{"formula": "Ni2InO4", "sg": "I41/amd, No. 141", "case": "Mn dopant on a Ni site, 1 in every 8 substituted", "xc": "HSE06", "total spin magnetic moment of the cell [μ_B]": 15, "largest single-site spin moment (m_max) [μ_B]": 2.818}
{"formula": "ZrNbNO3", "sg": "P21", "case": "(100) surface, 10.0 Å film", "xc": "WC", "electron affinity (EA) [eV]": 4.17}
{"formula": "SnGe6", "sg": "R-3m, No. 166", "case": "neutral antisite Ge on the Sn sublattice, 42-atom supercell, Ge-rich conditions", "xc": "LDA", "remark": "doubtful: it includes the strain energy of another functional's geometry", "E_f [eV]": 0.28}
{"formula": "WMo9", "sg": "P4/mmm", "case": "(110) surface, 8.9 Å film", "xc": "HSE12", "calculated band gap [eV]": 0.00}
{"formula": "K4Ag2SbBi", "sg": "Amm2", "xc": "LDA", "cell volume per atom [Å³ per atom]": 31.2}
{"formula": "Hf6Ga2N", "sg": "Fm-3m", "xc": "r2SCAN", "formation enthalpy [eV atom⁻¹]": -0.61}
{"formula": "Sc4AsTe3", "sg": "I4/mmm, No. 139", "case": "(100) face, film thickness 5.7 Å", "xc": "PBEsol", "vacuum work function [eV]": 3.65}
{"formula": "RhAlCl6", "case": "Co dopant on a Rh site in a sheet, 1 in every 4 substituted", "xc": "HSE06", "ionisation energy [eV]": 8.14}
{"formula": "Ti3VO6", "sg": "Pm, No. 6", "case": "Mn dopant on a Ti site (site 2 of 3), 1 in every 9 substituted", "xc": "PBEsol", "length of lattice vector a [Å]": 4.941, "unit cell dimension b [Å]": 2.941, "lattice parameter c [Å]": 7.393, "average bond length at the dopant site (6 nearest neighbors) [Å]": 2.155, "atomic volume change ΔΩ/Ω_0 [%]": 0.999}
{"formula": "Pd4Si", "sg": "P4/nbm", "xc": "r2SCAN", "cell volume per atom [Å³ per atom]": 15.0}
{"formula": "Sn2Ge3C", "sg": "P3m1, No. 156", "case": "B dopant on a C site, 1 in every 4 substituted", "xc": "PBEsol", "energy of substitution [eV]": -1.37}
{"formula": "CrCo3", "sg": "Pm-3m, No. 221", "xc": "PBEsol", "remark": "doubtful", "calculated density [g/cc]": 9.305}
{"formula": "K2NaBi", "sg": "P63/mmc", "xc": "HSE06", "calculated direct band gap [eV]": 0.407}
{"formula": "Zr2Sn3S5Se5", "sg": "P3m1", "case": "I substituting for Se (site 5 of 5), 1 in 15", "xc": "optB88-vdW", "remark": "doubtful", "total spin magnetic moment of the cell [μ_B]": 0.392, "largest single-site spin moment (m_max) [μ_B]": 0.076}
{"formula": "NiBF5", "sg": "C2/c, No. 15", "case": "O dopant on a F site (site 1 of 3), 1 in every 20 substituted", "xc": "r2SCAN", "remark": "not the ground state", "total spin magnetic moment of the cell [μ_B]": 9, "largest single-site spin moment (m_max) [μ_B]": 1.822}
{"formula": "ScGaAl2N4", "sg": "Pm, No. 6", "xc": "optB88-vdW", "directionally averaged hole effective mass (harmonic mean) [m0]": 3.247}
{"formula": "CdAlBiTe", "sg": "R3m, No. 160", "case": "P dopant on a Te site, 1 in every 7 substituted", "xc": "r2SCAN+D3(BJ)-ATM", "calculated width of the largest electronic gap close to E_F [eV]": 0.496, "calculated energy gap between occupied and unoccupied states [eV]": 0.000}
{"formula": "Co3Si", "sg": "P63/mmc, No. 194", "case": "Re dopant on a Si site, 1 in every 6 substituted", "xc": "PBEsol", "energy of substitution [eV]": 1.30}
{"formula": "NaIn2BiI6", "sg": "R3, No. 146", "xc": "r2SCAN+SOC", "remark": "doubtful: it includes the strain energy of another functional's geometry", "formation enthalpy [eV atom⁻¹]": -0.79}
{"formula": "In3GaAl2N6", "sg": "R3, No. 146", "case": "neutral In vacancy defect, pure-element reservoirs, 24-atom supercell", "xc": "r2SCAN", "E_f [eV]": 6.09}
{"formula": "SrPdP", "sg": "P63/mmc", "case": "(11-20) surface, 10.2 Å film", "xc": "PBEsol", "E_surf [J/m^2]": 1.18}
{"formula": "RhAg3Zn4", "sg": "P4/mmm, No. 123", "case": "(110) face, film thickness 8.6 Å", "xc": "r2SCAN", "E_surf [J/m^2]": 1.23}
{"formula": "Cd4HgS4Te", "sg": "Imm2", "case": "(010) surface, 8.5 Å film", "xc": "PBEsol", "electron affinity (EA) [eV]": 4.45}
{"formula": "K2NaNbSe4", "sg": "I-42m", "case": "(100) surface, 8.0 Å film", "xc": "LDA", "remark": "doubtful: it includes the strain energy of another functional's geometry", "E_surf [J/m^2]": 0.25}
{"formula": "LaYRuCu", "sg": "F-43m, No. 216", "case": "(110) face, film thickness 12.2 Å", "xc": "HSEsol+SOC", "calculated band gap [eV]": 0.00}
{"formula": "Ti6ZnBi", "sg": "Pm-3, No. 200", "case": "Sb dopant on a Bi site, 1 in every 4 substituted", "xc": "HSE03", "density of states within about 0.4 eV of the Fermi energy [states/eV per atom]": 1.107}
{"formula": "Zn2NBr", "sg": "Pna21, No. 33", "case": "(100) face, film thickness 6.2 Å", "xc": "HISS+SOC", "calculated band gap [eV]": 3.89, "lab value": "bulk Zn2NBr (Pna21): band gap = 3.28 eV"}
{"formula": "K3NaCu2P2", "sg": "Pm", "case": "Rb substituting for K (site 2 of 3), 1 in 12", "xc": "r2SCAN", "calculated width of the largest electronic gap close to E_F [eV]": 1.179, "calculated energy gap between occupied and unoccupied states [eV]": 1.179}
{"formula": "Ni7Cu2", "sg": "P-31m, No. 162", "case": "(11-20) face, film thickness 4.3 Å", "xc": "r2SCAN", "vacuum work function [eV]": 4.59}
{"formula": "Y3AsS2", "sg": "P-3m1, No. 164", "case": "(10-10) face, film thickness 6.8 Å", "xc": "SOGGA", "vacuum work function [eV]": 3.39}
{"formula": "LaAgIn5", "sg": "P4/mmm", "case": "neutral In vacancy (11-fold site), 28-atom cell", "xc": "r2SCAN", "density of states within about 0.4 eV of the Fermi energy [states/eV per atom]": 0.436}
{"formula": "Ta8Nb3", "sg": "C2/m", "xc": "HSE06", "remark": "doubtful: it includes the strain energy of another functional's geometry", "formation enthalpy [eV atom⁻¹]": 0.00}